{"formula": "CuAu-ordered In0.5Ga0.5P", "sg": "P-4m2", "observed": "In0.5Ga0.5P (alloy, F-43m): band gap 1.98 eV", "xc": "PBE0", "theoretical bandgap energy [eV]": 2.1}
{"formula": "MgCd3Zn2O6", "sg": "P3m1", "case": "P3m1 order with 0% unlike pairs", "xc": "DFT (PBE)", "theoretical bandgap energy [eV]": 0.0}
{"formula": "In2CTe", "sg": "R3m", "case": "+0.5% biaxial strain in the (0001) plane", "xc": "PW91", "theoretical bandgap energy [eV]": 0.0}
{"formula": "YTaS4", "sg": "P-4m2", "xc": "DFT-LDA", "theoretical bandgap energy [eV]": 0.0}
{"formula": "In3ScAl2N6", "sg": "P31m", "case": "on the lattice of Ga3ScAl2N6", "xc": "RPBE", "theoretical bandgap energy [eV]": 2.0}
{"formula": "ScInO3", "sg": "R32", "xc": "PBEsol0", "theoretical bandgap energy [eV]": 5.0}
{"formula": "InGaSSe", "case": "sheet", "xc": "HSE06 hybrid DFT", "theoretical bandgap energy [eV]": 2.2}
{"formula": "CoAgZn2", "sg": "P4/mmm", "case": "+1% biaxial strain in the (001) plane, other dimensions held", "xc": "DFT (PBEsol)", "theoretical bandgap energy [eV]": 0.0}
{"formula": "AsGa2AlP4", "sg": "P-4m2", "case": "on the lattice of InGa2AlP4", "xc": "HSE06 hybrid DFT", "theoretical bandgap energy [eV]": 0.0}
{"formula": "ordered MgSe0.75Te0.25", "sg": "P3m1", "case": "+1.6% uniaxial strain along [1-100], other dimensions held", "xc": "GLLB-SC", "theoretical bandgap energy [eV]": 3.5}
{"formula": "TiSiO4 (titanium orthosilicate)", "sg": "F-43m", "xc": "rSCAN", "theoretical bandgap energy [eV]": 4.4}
{"formula": "Ta4WTi2C7", "sg": "Cm", "xc": "AM05", "theoretical bandgap energy [eV]": 0.0}
{"formula": "Cu2Al2SbPCl2", "sg": "C2", "case": "-0.8% biaxial strain in the (100) plane", "xc": "HSE06 hybrid DFT", "theoretical bandgap energy [eV]": 2.0}
{"formula": "K4ClBr3", "sg": "Cmmm", "xc": "HSE06@PBE", "theoretical bandgap energy [eV]": 5.1}
{"formula": "ordered Cd0.5Hg0.5S0.75Te0.25", "sg": "P3m1", "xc": "PBE+D3(BJ)", "theoretical bandgap energy [eV]": 0.0}
{"formula": "Ba2CuWO6", "sg": "I4/mmm", "xc": "DFT (PBE)", "theoretical bandgap energy [eV]": 0.0}
{"formula": "LaAlTa2O8", "sg": "C2", "case": "-1% biaxial strain in the (100) plane", "xc": "HSE06 hybrid DFT", "theoretical bandgap energy [eV]": 4.9}
{"formula": "PbSnO3 (lead metastannate)", "sg": "P4mm", "observed": "PbSnO3 (Fd-3m): band gap 2.8 eV (powder, UV-vis diffuse reflectance)", "xc": "HSE03", "theoretical bandgap energy [eV]": 2.0}
{"formula": "Mo2S3Se", "sg": "P3m1", "case": "+1.5% biaxial strain in the (0001) plane", "observed": "Mo2S3Se (alloy, P63/mmc): optical gap 1.79 eV (1 layer, photoluminescence)", "xc": "PBE0@PBE", "theoretical bandgap energy [eV]": 1.7}
{"formula": "HfSnTe2Se2", "case": "nanosheet", "xc": "DFT (PBE)", "theoretical bandgap energy [eV]": 0.0}
{"formula": "TlI (thallium monoiodide)", "case": "nanosheet", "xc": "PBE0@PBE", "theoretical bandgap energy [eV]": 4.2}
{"formula": "Ti2CN", "sg": "R-3m", "case": "at 10 GPa", "xc": "optB86b-vdW", "theoretical bandgap energy [eV]": 0.0}
{"formula": "PtCo3GeS2", "sg": "R-3m", "xc": "LDA (VWN)", "theoretical bandgap energy [eV]": 0.0}
{"formula": "In3GaS6", "sg": "R3", "case": "+3% biaxial strain in the (0001) plane, other dimensions held", "xc": "HSEsol", "theoretical bandgap energy [eV]": 0.8}
{"formula": "ordered Ga0.5Al0.5N", "sg": "P4/mmm", "xc": "HSE06@PBE", "theoretical bandgap energy [eV]": 2.4}
{"formula": "InB2N3", "case": "nanosheet, +1.5% uniaxial strain in its plane, at right angles to a shortest lattice vector", "xc": "DFT-LDA", "theoretical bandgap energy [eV]": 3.3}
{"formula": "ScV3As5", "sg": "P-62m", "case": "at 4 GPa", "xc": "DFT (PBEsol)", "theoretical bandgap energy [eV]": 0.0}
{"formula": "BeZn2", "sg": "Amm2", "case": "+1% biaxial strain in the (100) plane, other dimensions held", "xc": "DFT (PBE)", "theoretical bandgap energy [eV]": 0.0}
{"formula": "ordered Sc0.25Ga0.25Al0.5N", "sg": "Pm", "case": "+0.75% uniaxial strain along [010]", "xc": "HSE06 hybrid DFT", "theoretical bandgap energy [eV]": 4.4}
{"formula": "Mg3Pb5S7Se", "sg": "R3m", "case": "+0.8% biaxial strain in the (0001) plane", "xc": "PBE0", "theoretical bandgap energy [eV]": 1.2}
{"formula": "WReS4", "sg": "P-6m2", "case": "at 1 GPa", "xc": "rev-vdW-DF2", "theoretical bandgap energy [eV]": 0.0}
{"formula": "ordered Hf0.5Zr0.5N", "sg": "P4/mmm", "case": "-1% uniaxial strain along [110]", "xc": "DFT (PBE)", "theoretical bandgap energy [eV]": 0.0}